Calculated properties

According to PET-OMat-S (machine-learned potential), trigonal Zn₃Mg₃S₅Se in P3m1, no. 156 has an E_f of -1.09 eV atom⁻¹.

At the LDA level, monoclinic Al₄PAs₂Sb in Pm, no. 6 (+2.4% uniaxial strain along [001], other dimensions held) (remark: doubtful) shows a m_h* (harmonic average over directions) of 0.369 m_e.

According to PBE0@PBE, Cd5ZnS6 in R3 (-2% biaxial strain in the (0001) plane) has a calculated bandgap energy of 2.93 eV.

According to PBEsol, orthorhombic Ag₂W₃ in Fmmm, no. 69 has a D(E) averaged from about 0.2 eV below to about 0.2 eV above E_F of 0.547 states/eV per atom.

At the PBEsol level, orthorhombic AuAg₃ in Cmmm, no. 65 (on the lattice of Ag3In) (remark: doubtful) shows a ⟨v_F⟩ of 12.81 10⁵ m/s.

At the LDA level, cubic ordered Ta₀.₅Nb₀.₅Co₃ in Fm3̄m, no. 225 (remark: doubtful: the average over energy may be far from the value at the Fermi level itself, and can even change the other way) shows a D(E) averaged from about 0.2 eV below to about 0.2 eV above E_F of 0.972 states/eV per atom.

According to PBE, trigonal AlAg₂Co₂As in P3m1, no. 156 (+1.5% uniaxial strain along [0001]) has an average strain perpendicular to the loading direction of -0.385 %.

At the PBE0@PBE level, CdSnS2 in R3m (-0.75% uniaxial strain along [1-100]) shows a calculated bandgap energy of 0.96 eV.

At the SevenNet-l3i5 (machine-learned potential) level, AuCd in Pm-3m (on the lattice of AuZn) (remark: without LO-TO splitting) shows a highest phonon wavenumber at q = 0 (without LO–TO splitting) of 162 cm⁻¹.

At the r2SCAN level, orthorhombic CrInSrO₄ in Pnma, no. 62 shows a highest spin moment of any atom of 1.050 μB.

At the PBE+D3(BJ) level, trigonal ZrTe₂ in P3̄m1, no. 164 (-2% biaxial strain in the (0001) plane) shows a calculated bandgap energy of 0.00 eV.

At the BLYP level, cubic GeTiO₄ in F4̄3m, no. 216 (remark: doubtful) shows a m_e* of 3.52 m_e.

According to HSE06@PBE, CsSrF3 in Pm-3m has a calculated minimum vertical band gap of 8.307 eV.

According to r2SCAN, trigonal FeSc₅N₆ in P3̄m1, no. 164 has a highest spin moment of any atom of 1.081 μB.

According to B3LYP, Ba2ZrTiO6 in P4mm (-1.5% biaxial strain in the (001) plane) has a calculated minimum vertical band gap of 4.447 eV.

At the PBE level, rutile-type CaBr₂ in P4₂/mnm, no. 136 (+1% uniaxial strain along [110]) shows an average volume per atom of 34.8 Å³/atom. In the lab, unstrained CaBr2 (Pnnm) shows a volume of 32.74 Å³/atom (diffraction).

At the r2SCAN level, Y3Pt4 in R-3 shows an average volume per atom of 20.5 Å³/atom.

At the PBE level, a sheet of Hf3ZrSe8 shows an ionisation energy of 5.59 eV.

At the PBEsol level, orthorhombic TlCsClF₂ in Imm2, no. 44 shows a m_h* (harmonic average over directions) of 0.976 m_e.

At the PBEsol level, cubic SnAuNa₂ in F4̄3m, no. 216 shows an average volume per atom of 21.0 Å³/atom.

At the PBE+SOC level, a two-dimensional crystal of GeS₂ shows a m_e* of 0.30 m_e.

According to PBE+U, orthorhombic MnKCsF₆ in Cmcm, no. 63 has an average volume per atom of 17.8 Å³/atom.

According to PET-OMat-S (machine-learned potential), tetragonal VMo₂HfO₈ in P4̄m2, no. 115 (remark: doubtful: it relaxed to a cell whose proportions differ from the given one's by over 8%) has a K_0 of 171 GPa.

According to rev-vdW-DF2, BaPbO2 in Pma2 (+3% uniaxial strain along [100], other dimensions held) has an average distance from each atom to its closest neighbor of 2.367 Å, a minimum first-shell coordination distance d_min of O of 2.244 Å and a longest O bond length in the first coordination shell of 2.252 Å.

At the SevenNet-l3i5 (machine-learned potential) level, TiTaAl2 in P3m1 (-1.2% biaxial strain in the (0001) plane) shows an E_strained − E_unstrained of 1.640 meV per atom and a mean in-plane stress σ_∥ (positive = tensile) of -1.307 GPa.

According to PBE, tetragonal PbAl₂SrO₆ in P4/mmm, no. 123 has a D(E) averaged from about 0.2 eV below to about 0.2 eV above E_F of 0.685 states/eV per atom.

According to LDA, orthorhombic Co₂VTiSi₂ in Pmn2₁, no. 31 (-1.5% biaxial strain in the (001) plane) has a D(E) averaged from about 0.4 eV below to about 0.4 eV above E_F of 0.814 states/eV per atom.

At the MACE-MPA-0+D3(BJ) (machine-learned potential) level, hexagonal GaLuO₃ in P6₃/mmc, no. 194 (-1.2% uniaxial strain along [1-100]) (remark: without LO-TO splitting) shows a highest phonon wavenumber at q = 0 (without LO–TO splitting) of 680 cm⁻¹.

At the revPBE level, a two-dimensional crystal of Bi₂ZnTe₄ (+1.2% biaxial strain in its plane) shows an ionisation energy of 5.13 eV.

According to LDA, cubic CrH₂ in Fm3̄m, no. 225 (remark: not the ground state) has a calculated bandgap energy of 0.00 eV.

According to SevenNet-0 (machine-learned potential), Hf2Ti2TaN5 in R3m has a G_VRH of 89.46 GPa, an isotropic Young's modulus in the Voigt–Reuss–Hill (VRH) scheme of 242.8 GPa, a C11 of 391.8 GPa, a C12 of 204.0 GPa, a C13 of 250.6 GPa and a C33 of 354.1 GPa.

According to PBE, TiMn2 in P63/mmc has a D(E) averaged from about 0.4 eV below to about 0.4 eV above E_F of 1.320 states/eV per atom.